Benchmark for U2Pt2In (P42/mnm)

Lattice constant c
- calculated, PBEsol: 7.495 Å
- experiment: 7.368 Å (tetragonal Zr3Al2-type, single crystal, x-ray diffraction)

Band gap
- calculated, GAM: 0.00 eV
- calculated, LDA: 0.00 eV
- calculated, r²SCAN: 0.00 eV
- calculated, PBEsol: 0.00 eV
- experiment: 0 eV (metallic, no gap)

Lattice constant a
- calculated, PBEsol: 7.394 Å
- experiment: 7.695 Å (tetragonal Zr3Al2-type, single crystal, x-ray diffraction)